At the r2SCAN level, HfRu4Zn2Ge (P4/mmm, #123) shows a ρ(300 K) of 22 μΩ·cm.

At the BEEF-vdW level, ZnWN2 (P63mc) shows a formation energy from the elements of -0.2 eV/atom.

At the LDA level, tetragonal SiS2 (I-42d, #122) (-0.5% uniaxial strain along [100]) shows a computed lowest direct bandgap of 3.120 eV.

According to AM05, HfCuAl (P4/nmm) has a volume of 16 Å³ per atom.

According to vdW-DF-cx, Cu3Ge (Pm-3m) (remark: doubtful: it includes the strain energy of another functional's geometry) has a formation energy from the elements of 0.0 eV/atom.

At the PBEsol level, wurtzite CdS (P63mc, #186) (+1.5% biaxial strain in the (0001) plane) shows a volume of 25 Å³ per atom. As measured, unstrained CdS (P63mc) has a volume of 25.12 Å³/atom (diffraction).

According to GW (G0W0 from PBEsol), Cu4SnSiS6 (Cm) (-2.4% biaxial strain in the (001) plane) has a computed Eg of 0.9 eV. When unstrained Cu2Sn0.5Si0.5S3 (alloy, Cc) is measured, the band gap is 1.4 eV.

According to PBEsol, orthorhombic tridymite (SiO2) (C2221) (+0.5% biaxial strain in the (001) plane) has an E(ε) − E(0) of 0.140 meV/atom and a ⟨σ∥⟩ (tension positive) of 0.299 GPa.